DFT (r2SCAN) run on HfAl in P4/mmm, #123, on the lattice of TiAl finished: density of states within about 0.2 eV of the Fermi energy = 0.623 states/eV per atom, average Fermi velocity = 5.919 10⁵ m/s, modulus of rigidity (Hill average) = 93.80 GPa, Hill-averaged Young's modulus = 242.8 GPa, elastic tensor component C11 = 315.5 GPa, elastic tensor component C12 = 132.7 GPa
DFT (PBEsol) run on HfTa₄C₅ (tetratantalum hafnium pentacarbide) in R3̄m, #166, +1% biaxial strain in the (0001) plane, other dimensions held finished: density of states within about 0.2 eV of the Fermi energy = 0.273 states/eV per atom, energy relative to the unstrained structure = 5.237 meV atom⁻¹, average in-plane stress (tensile positive) = 7.372 GPa
DFT (PBE) run on wurtzite ZnS in P63mc, -3.6% biaxial strain in the (11-20) plane finished: energy relative to the unstrained structure = 21.41 meV atom⁻¹, average in-plane stress (tensile positive) = -4.536 GPa
GFN1-xTB (tight binding) run on Ge (germanium) in P4₃2₁2, #96 finished: average volume per atom = 22 Å³/atom; vs experimental value: volume = 20.45 Å³/atom (diffraction)